DFT results

In₆S₇ (P2₁/m, monoclinic); hybrid DFT (HSE06); calculated minimum direct band gap 0.826 eV; vs measured: band gap = 0.75 eV (intrinsic dark conductivity)
ZrTiS4 (C2/m); PBE0; calculated minimum direct band gap 2.246 eV
La3FeGaS7 (P63), spins ferromagnetic; DFT (PBEsol) (remark: doubtful: the run may have ended in a false, metastable or unconverged electronic or spin state); calculated minimum direct band gap 0.605 eV
LaHfSbO₆ (P312, trigonal), under biaxial strain of +1% in the (11-20) plane, other dimensions fixed; PBEsol0; calculated minimum direct band gap 5.783 eV; median optical transition energy 11.29 eV
Cd₅HgSSe₅ (R3, rhombohedral); M05-2X; calculated minimum direct band gap 3.683 eV
BaS (P6₃/mmc, hexagonal), shear strain of +4.5% between the [0001] and [11-20] directions; hybrid DFT (HSE06); calculated minimum direct band gap 3.165 eV; E_strained − E_unstrained 4.785 meV per atom; shearing stress (τ) 1.050 GPa; vs measured: unstrained BaS (NaCl structure, Fm-3m): smallest direct gap = 3.94 eV (2 K, at X)
Bi2Sb2Se3Te3 (P2/m); r2SCAN50; calculated minimum direct band gap 1.766 eV
InAl3STe5 (Cm), at 4.5 GPa; DD-r2SCANH; calculated minimum direct band gap 1.260 eV
CeNF (R-3m, rhombohedral), in the ThNF lattice; TASK; calculated minimum direct band gap 1.389 eV
Sn₃Bi₄ (P-43m, cubic), external pressure of 2 GPa; DFT (r2SCAN); calculated minimum direct band gap 0.384 eV
BaSr₂Ti₃O₉ (P4/mmm, tetragonal), under biaxial strain of +1% in the (100) plane, other dimensions fixed; hybrid DFT (HSE06); calculated minimum direct band gap 3.395 eV
LiSeAsS (Cm, monoclinic), -1% equibiaxial strain in (100); DFT (r2SCAN); calculated minimum direct band gap 0.721 eV
SnO (Pmn21); HSE06+D3(BJ); calculated minimum direct band gap 2.758 eV; vs measured: SnO (P4/nmm): smallest direct gap = 2.27 eV
CuBC₄N₄ (P-43m, cubic); hybrid DFT (HSE06); calculated minimum direct band gap 4.943 eV
Rb2NaSbO4 (I-4), on the lattice of K2NaSbO4; B1WC; calculated minimum direct band gap 4.399 eV
Cs₆TeSO₈F₂ (F-43m, cubic), -3% equibiaxial strain in (111); hybrid DFT (HSE06); calculated minimum direct band gap 4.225 eV; E_strained − E_unstrained 7.028 meV per atom; ⟨σ∥⟩ (tension positive) -1.419 GPa